With PET-OMAD-S (machine-learned potential), we obtain for rhombohedral ordered Mg₀.₂Cd₀.₈S in R3m a V/N of 24 Å³/atom.
With MACE-MPA-0 (machine-learned potential), we obtain for TaNiSi in P-62m a V/N of 13 Å³/atom.
Calculations on cubic Mg₄Ag₃PtSb₄ in P4̄3m with r2SCAN yield a V/N of 22 Å³/atom.
Calculations on orthorhombic VRuPtAu in Pmmm (under biaxial strain of +3% in the (100) plane) with r2SCAN (remark: doubtful) yield a V/N of 15 Å³/atom.
With r2SCAN, we obtain for orthorhombic MgZr₃N in Pmmm (-1.2% strain applied along the [100] axis) a V/N of 19 Å³/atom.
With r2SCAN, we obtain for rhombohedral Ga₇N₂P₄As in R3m a V/N of 18 Å³/atom.
Calculations on monoclinic Cu₂ZnSiS₄ in Pc (+1% strain applied along the [100] axis) with PET-OMat-S (machine-learned potential) yield a V/N of 18 Å³/atom. Measurements on unstrained Cu2ZnSiS4 (Pmn21) find a volume of 18.26 Å³/atom (296 K, diffraction).
Calculations on Na2ZnGeTe4 in I-4 with HISS+SOC yield a V/N of 34 Å³/atom.